DFT results

| compound | symmetry | system | observed | functional | remark | calculated bandgap energy [eV] |
|---|---|---|---|---|---|---|
| Mg2ZnO3 | P-3m1, No. 164 | - | - | PBE0 | - | 4.7 |
| ZnCdGa4O8 | F-43m, No. 216 | -4.5% (001) biaxial strain | - | HSE06@PBE | - | 3.7 |
| Ca2H2ClBr | P4mm, No. 99 | -3% (001) biaxial strain | - | optB88-vdW | - | 4.1 |
| Nb3VC2N2 | Cm, No. 8 | under uniaxial strain of +1% in the [001] direction | - | PBEsol | - | 0.0 |
| arsenic tritelluride | C2/m, No. 12 | - | band gap 1.0 eV (298 K) | HSE06@PBE | - | 0.5 |
| GeBi2Te4 | - | sheet, +3% biaxial strain in its plane | - | PBE | - | 0.7 |
| Cs2Pb2Cl3Br3 | Cm, No. 8 | - | CsPbBr1.5Cl1.5 (alloy, Pnma): band gap 2.6 eV (diffuse reflectance) | PBE | - | 1.7 |
| ordered MoS1.5Se0.5 | P3m1, No. 156 | - | MoS1.5Se0.5 (alloy, P63/mmc): optical gap 1.79 eV (1 layer, photoluminescence) | GW (G₀W₀@LDA) | doubtful | 1.1 |
| zinc indium telluride | I-4, No. 82 | - | band gap 1.4 eV (roughly, a direct gap, at an unstated temperature, by optical absorption) | GLLB-SC | - | 1.5 |
| Pb4SSeTe2 | Pmm2, No. 25 | -0.8% (010) biaxial strain | - | PBE | - | 0.4 |
| Y2GeSiO7 | Cm, No. 8 | lattice fixed to that of In2GeSiO7 | - | PBEsol | - | 4.8 |
| ordered Hf0.5Ti0.5O2 | I-4m2, No. 119 | - | Hf0.5Ti0.5O2 (orthorhombic, Pbcn): optical gap 3.42 eV (nanostructure, nanocrystalline sputtered film, allowed indirect transition, optical transmission) | r2SCAN | - | 2.7 |